* NbMo2S6 (space group Cm, no. 8): GFN1-xTB (tight binding) density of states within about 0.4 eV of the Fermi level 0.510 states/eV per atom
* ZrTi2VC4 (space group Pmmm, no. 47): revTPSS density of states within about 0.4 eV of the Fermi level 0.314 states/eV per atom
* BaCu2Ga (space group R-3m, no. 166): PBE density of states within about 0.4 eV of the Fermi level 0.541 states/eV per atom
* ThGa2 (space group P6/mmm, no. 191): r2SCAN (remark: doubtful) density of states within about 0.4 eV of the Fermi level 0.269 states/eV per atom
* LiOs2AgO6 (space group R32, no. 155), boron replacing oxygen (B_O) (next to 1 Li and 2 Os), 1 in 24: PBEsol density of states within about 0.4 eV of the Fermi level 0.524 states/eV per atom
* Pt2Si3 (space group P6_3/mmc, no. 194), neutral missing platinum atom (v_Pt), 30-atom cell: r²SCAN+rVV10 density of states within about 0.4 eV of the Fermi level 0.231 states/eV per atom
* AuSn (space group Cmcm, no. 63), neutral gold-on-tin antisite (Au_Sn), under -1.5% of biaxial strain in the (11-20) plane, 32-atom cell: WC density of states within about 0.4 eV of the Fermi level 0.354 states/eV per atom
* W2MoSi6 (space group Fmmm, no. 69), neutral silicon-on-tungsten antisite (Si_W), 27-atom cell: optB88-vdW density of states within about 0.4 eV of the Fermi level 0.233 states/eV per atom
* L12 PdAu3: PBE density of states within about 0.4 eV of the Fermi level 0.391 states/eV per atom
* Sn3Ge3Si2 (space group P3m1, no. 156): r2SCAN density of states within about 0.4 eV of the Fermi level 0.057 states/eV per atom
* RuO2 (space group P4_2/mnm, no. 136): PBE density of states within about 0.4 eV of the Fermi level 0.674 states/eV per atom, Drude plasma energy (mean over directions) 3.481 eV, Drude plasma energy (in the basal plane) 3.470 eV, Drude plasma energy (along c) 3.502 eV, resistivity times mean free path, ρλ (mean over directions) 12.17 10⁻¹⁶ Ω m², resistivity times mean free path, ρλ (in the basal plane) 12.50 10⁻¹⁶ Ω m² [experimental value: plasma energy = 5.22 eV (Drude term of Drude-Lorentz fit, bulk), plasma energy = 3.16 eV (in the basal plane, for light polarised along a, at 10 K and at room temperature, from optical reflectivity, on a single crystal)]
* SrPd3O4 (space group Pm-3n, no. 223), neutral missing strontium atom (v_Sr), 32-atom cell: r2SCAN density of states within about 0.4 eV of the Fermi level 0.384 states/eV per atom
* WNbTe4, freestanding sheet: r²SCAN+D3(BJ) density of states within about 0.4 eV of the Fermi level 0.531 states/eV per atom
* HfZr3Si8 (space group C222): PBE density of states within about 0.4 eV of the Fermi level 0.343 states/eV per atom
* InNa3O2 (space group Pmmm, no. 47): LDA density of states within about 0.4 eV of the Fermi level 0.241 states/eV per atom
* MnGaGe (space group P4/nmm), Ti substituting for Mn, 12.5% Ti: vdW-DF-C09 density of states within about 0.4 eV of the Fermi level 0.499 states/eV per atom, spin polarisation near the Fermi level 3.55 %, net spin moment of the cell 15.04 μB, largest spin moment on one atom 2.263 μB
* TaW2Mo2N5 (space group P-6m2): r2SCAN density of states within about 0.4 eV of the Fermi level 0.480 states/eV per atom
* CuGaAl (space group F-43m, no. 216), neutral missing copper atom (v_Cu), 24-atom cell: PBE density of states within about 0.4 eV of the Fermi level 0.310 states/eV per atom
* Sn2Si4C3Ge3 (space group Cm, no. 8): r2SCAN density of states within about 0.4 eV of the Fermi level 0.137 states/eV per atom
* TiTa3Nb2C3 (space group Cm, no. 8): r2SCAN density of states within about 0.4 eV of the Fermi level 0.411 states/eV per atom
* AgAlTe2 (space group Pm, no. 6): r²SCAN+D3(BJ) density of states within about 0.4 eV of the Fermi level 0.436 states/eV per atom
* pyrite-type PdSe2, arsenic replacing selenium (As_Se), 1 in 16: r2SCAN density of states within about 0.4 eV of the Fermi level 0.535 states/eV per atom
* Ge3Sb2Se6 (space group Cm), Sn substituting for Sb (site 1 of 2), 1 in 6: LDA density of states within about 0.4 eV of the Fermi level 0.153 states/eV per atom
* ZnAg3 (space group P6_3/mmc, no. 194): LDA (VWN) density of states within about 0.4 eV of the Fermi level 0.278 states/eV per atom
* Na2CdPb (space group F-43m, no. 216), neutral lead-on-cadmium antisite (Pb_Cd), 32-atom cell: r2SCAN density of states within about 0.4 eV of the Fermi level 0.199 states/eV per atom
* CoNiSi4 (space group R-3m, no. 166), neutral silicon-on-nickel antisite (Si_Ni), 24-atom cell: revTPSS density of states within about 0.4 eV of the Fermi level 0.262 states/eV per atom
* Co3Al2GeO8 (space group Imm2, no. 44), neutral missing oxygen atom (v_O) (next to 2 Al and 2 Co), 28-atom cell: PBEsol (remark: doubtful) density of states within about 0.4 eV of the Fermi level 0.481 states/eV per atom, spin polarisation near the Fermi level 1.31 %
* A15 Mo3Ga: PBE density of states within about 0.4 eV of the Fermi level 0.446 states/eV per atom
* zincblende GaBi (space group F-43m, no. 216): AM05 density of states within about 0.4 eV of the Fermi level 0.093 states/eV per atom
* Hf2CoCu (space group P4/mmm, no. 123), neutral missing copper atom (v_Cu), 32-atom cell: PBE density of states within about 0.4 eV of the Fermi level 0.892 states/eV per atom
* NbSSe (space group Pm), neutral H interstitial, 36-atom cell: optB88-vdW density of states within about 0.4 eV of the Fermi level 0.580 states/eV per atom
* Si2CGe (space group P-4m2): PBE density of states within about 0.4 eV of the Fermi level 0.182 states/eV per atom